{"compound": "tantalum iridium phosphide Ta4Ir5P5", "space_group": "I-4, tetragonal", "system": "under 6 GPa pressure", "method": "optB88-vdW", "calculated bandgap energy [eV]": 0.85}
{"compound": "lanthanum nickel antimonide La2NiSb", "space_group": "Pnma, orthorhombic", "system": "-1% axial strain in the [001] direction", "method": "PBEsol", "DOS within ~0.4 eV of E_F [states/eV per atom]": 0.823, "energy relative to the unstrained structure [meV per atom]": 0.415, "σ_uniaxial (tensile > 0) [GPa]": -0.487}
{"compound": "cerium nickel silicide CeNiSi", "space_group": "I4_1md, tetragonal", "method": "r2SCAN", "atomic volume [Å^3/atom]": 18.7}
{"compound": "InGaAl2N4", "space_group": "C2/m", "method": "HSE06", "a [Å]": 9.988, "length of lattice vector b [Å]": 2.992, "lattice parameter c [Å]": 5.222, "density [g/cm3]": 6.362, "mean NN distance [Å]": 2.052, "β angle of the conventional unit cell [°]": 99.92}
{"compound": "CH7P7O4", "space_group": "Pc, monoclinic", "system": "biaxial ε_∥ = -1%, (100) plane", "method": "rVV10", "remark": "doubtful", "harmonic average of the effective mass of holes over crystal directions [m0]": 1.573}
{"compound": "TiCrP", "space_group": "P-62m", "system": "+1.6% biaxial strain in the (0001) plane", "method": "PBEsol", "DOS within ~0.2 eV of E_F [states/eV per atom]": 0.520, "energy relative to the unstrained structure [meV per atom]": 8.198, "direction-averaged in-plane stress σ_ip (positive for tension) [GPa]": 6.630}
{"compound": "Ti-Cu-Al compound Ti5Cu6Al", "space_group": "Immm, orthorhombic", "method": "r2SCAN", "DOS within ~0.4 eV of E_F [states/eV per atom]": 0.667, "spin polarization ratio near the Fermi energy [%]": 17.41, "Voigt–Reuss–Hill shear modulus [GPa]": 52.05, "modulus of elasticity (Hill average) [GPa]": 138.9, "largest atomic spin magnetic moment [μ_B]": 0.965, "Poisson's ratio (Voigt–Reuss–Hill average)": 0.335}
{"compound": "Mo2Re2S7Se", "space_group": "P3m1, trigonal", "system": "under 2 GPa pressure", "method": "vdW-DF-cx", "DOS within ~0.4 eV of E_F [states/eV per atom]": 0.494}
{"compound": "KBe2BO3F2", "space_group": "R-3c, rhombohedral", "method": "PBEsol", "atomic volume [Å^3/atom]": 11.8, "expt.": "volume = 11.75 Å³/atom (291 K, diffraction)"}
{"compound": "C10H4F2O2Se", "space_group": "Pnma", "method": "rVV10", "bulk modulus B_0 [GPa]": 15}
{"compound": "ScBiO3", "space_group": "Cc", "system": "at 5 GPa", "method": "PBEsol", "largest Sc–ligand distance in the first coordination shell [Å]": 2.108, "volume strain ε_V [%]": -4.578}
{"compound": "lutetium indium oxide LuInO3", "space_group": "R3c, rhombohedral", "method": "HSE06", "calculated bandgap energy [eV]": 4.08}
{"compound": "Ba2CdB2O6", "space_group": "R-3m, rhombohedral", "method": "DD-r2SCANH", "calculated bandgap energy [eV]": 6.35}
{"compound": "Mg5SSeTe3", "space_group": "R3m, rhombohedral", "method": "GW (G0W0@r2SCAN)", "calculated bandgap energy [eV]": 3.22}
{"compound": "Hg2CdSeTe2", "space_group": "P3m1, trigonal", "method": "Stillinger-Weber (force field)", "remark": "without LO-TO splitting", "highest Γ-point phonon frequency [cm-1]": 237}
{"compound": "ordered W0.75Mo0.25O3", "space_group": "I4mm, tetragonal", "method": "TASK", "remark": "doubtful", "extinction coefficient k at 589 nm": 0.112}
{"compound": "strontium aluminum carbide Sr4Al2C", "space_group": "I4_1/amd, tetragonal", "method": "SevenNet-l3i5 (machine-learned potential)", "atomic volume [Å^3/atom]": 30.7}
{"compound": "scandium indium telluride Sc2InTe", "space_group": "R-3m, rhombohedral", "method": "r2SCAN", "ΔH_f [eV/atom]": -0.84}
{"compound": "Sc4GeSe3", "space_group": "P2/c", "system": "-1% biaxial strain in the (001) plane", "method": "PET-MAD-S 1.6 (machine-learned potential)", "atomic volume [Å^3/atom]": 20.5}
{"compound": "B2 TiAu", "space_group": "Pm-3m", "method": "LDA (VWN)", "DOS within ~0.2 eV of E_F [states/eV per atom]": 1.784, "Fermi-surface average of v_F [10⁵ m/s]": 2.537, "spin polarization ratio near the Fermi energy [%]": 8.51, "largest atomic spin magnetic moment [μ_B]": 0.187, "expt.": "TiAu (orthorhombic Pmma): ordered moment = 0.15 μB (for Ti, neutron diffraction)"}
{"compound": "Sn2Te2Se", "space_group": "Cmc2_1, orthorhombic", "system": "-1.5% axial strain in the [100] direction", "method": "PET-MAD-S 1.6 (machine-learned potential)", "atomic volume [Å^3/atom]": 30.6}
{"compound": "C24H16S2", "space_group": "P2_1, monoclinic", "system": "under 1 GPa pressure", "method": "HSE06+D3(BJ)", "remark": "doubtful: the cell isn't fully relaxed", "calculated smallest direct gap [eV]": 2.414}
{"compound": "tantalum tungsten oxide Ta2WO8", "space_group": "Cm, monoclinic", "method": "PBEsol", "reflectance (589 nm) [%]": 18.27, "n(589 nm)": 2.492, "extinction coefficient k at 589 nm": 0.046, "n(193 nm)": 1.511, "extinction coefficient k at 193 nm": 1.545}
{"compound": "Ta2Cr2AlC3", "space_group": "P63/mmc", "method": "PBEsol", "atomic volume [Å^3/atom]": 11.2}
{"compound": "Mg2HfAl", "space_group": "P4/mmm", "method": "r2SCAN", "density [g/cm3]": 5.399, "mean NN distance [Å]": 2.951, "a [Å]": 4.173, "lattice parameter c [Å]": 4.488, "⟨d⟩ from the Al site to its 12 NNs [Å]": 3.026}
{"compound": "rubidium silver carbide RbAgC2", "space_group": "P4_2/mmc, tetragonal", "method": "PBEsol", "ΔH_f [eV/atom]": 0.45}
{"compound": "Cr-Co-Sn compound Cr2Co3Sn2", "space_group": "R3m, rhombohedral", "method": "v2-sregTM", "net magnetization [Bohr magnetons per atom]": 0.72}
{"compound": "NaP3O8", "space_group": "C2/m", "system": "-2% uniaxial strain along [001]", "method": "HSE06", "atomic volume [Å^3/atom]": 11.2}
{"compound": "GaIn3N4", "space_group": "Imm2", "method": "PBEsol", "DOS within ~0.2 eV of E_F [states/eV per atom]": 0.039}
{"compound": "BaSrRhH5", "space_group": "Imm2", "method": "PBEsol", "electron band mass [m0]": 0.67}
{"compound": "copper bismuth sulfide Cu3BiS4", "space_group": "P-43m, cubic", "method": "PBEsol", "calculated bandgap energy [eV]": 0.00}
{"compound": "lanthanum yttrium oxide LaYO3", "space_group": "P-6m2, hexagonal", "system": "biaxial ε_∥ = +0.8%, (0001) plane", "method": "HSE06", "calculated smallest direct gap [eV]": 3.509, "harmonic average of the effective mass of holes over crystal directions [m0]": 1.569, "energy relative to the unstrained structure [meV per atom]": 1.576, "direction-averaged in-plane stress σ_ip (positive for tension) [GPa]": 1.734}